HSE06 predicts that Li3N in Pm-3m, #221 (remark: without LO-TO splitting) has a highest Γ-point phonon frequency of 688 cm-1.
HSE06 gives ZrAl2Si2 in P-3m1 a calculated bandgap of 0.00 eV.
r2SCAN gives MgInBi in F-43m, #216 a ΔHf of -0.10 eV/atom.
r2SCAN gives Ga2AlN3 in I-4m2, #119 (remark: without LO-TO splitting) a highest Γ-point phonon frequency of 755 cm-1.
PBEsol predicts that beta-Sn in I41/amd (-3.6% uniaxial strain along [100]) (remark: doubtful) has a total energy per atom referenced to zero strain of -0.876 meV/atom.
r2SCAN predicts that AgAlSe2 in P63/mmc, #194 has a calculated bandgap of 1.35 eV. Experiment gives AgAlSe2 (chalcopyrite, I-42d) a band gap of 2.55 eV.
r2SCAN predicts that TiRhCuGa in F-43m (-2.4% biaxial strain in the (111) plane) has an a-axis length of 5.999 Å, a ρ_calc of 8.755 g cm⁻³, a mean nearest-neighbor separation of 2.556 Å, a min. Ga–1NN distance of 2.541 Å, a first-shell Ga bond distance (max.) of 2.764 Å and a perpendicular strain ε⊥ along the (111) normal of 2.510 %.
PET-OMAD-S (machine-learned potential) predicts that Pb2MgSnSe4 in P2/m has a cell volume per atom of 25.9 Å³ per atom.
PBE0 gives BaMg2O3 in Immm, #71 ((100)-plane biaxial strain: -0.8%) a calculated Eg^dir of 5.753 eV.
HSE06 predicts that HfZr2NbN4 in Pmmm, #47 has a D(E) averaged from about 0.2 eV below to about 0.2 eV above EF of 0.262 states/eV per atom.
r2SCAN predicts that BaCu2GeS3Se in P1, #1 (ε_biax = +2% in the (100) plane, all other strains zero) (remark: doubtful: two programs disagree under PBEsol) has a total energy per atom referenced to zero strain of 6.149 meV/atom.
HSE06 predicts that Hf3Mo2Pd in P4/mmm (remark: doubtful: it includes the strain energy of another functional's geometry) has a ΔHf of -0.27 eV/atom.
PET-MAD-S 1.6 (machine-learned potential) gives NiAs-type AlAs ((0001)-plane biaxial strain: +1.2%) a cell volume per atom of 18.5 Å³ per atom. Measurements on unstrained AlAs (F-43m) find a volume of 22.67 Å³/atom (diffraction).
HSE06 predicts that RaAu2Br6 in Immm (remark: doubtful: it relaxed to a cell whose proportions differ from the given one's by over 8%) has a calculated bandgap of 0.00 eV.
r2SCAN gives Cd2ZnSeTe2 in I-4m2, #119 (lattice parameters set to Hg2ZnSeTe2 values) a lowest q = 0 optical phonon frequency ν_opt (minus sign if imaginary) of 41.35 cm-1.
HSE06 gives In2BiSbS6 in Pmn21, #31 ((100)-plane biaxial strain: +1.5%) a calculated Eg^dir of 2.463 eV, a total energy per atom referenced to zero strain of 1.468 meV/atom and a ⟨σ∥⟩ (tension positive) of 0.602 GPa.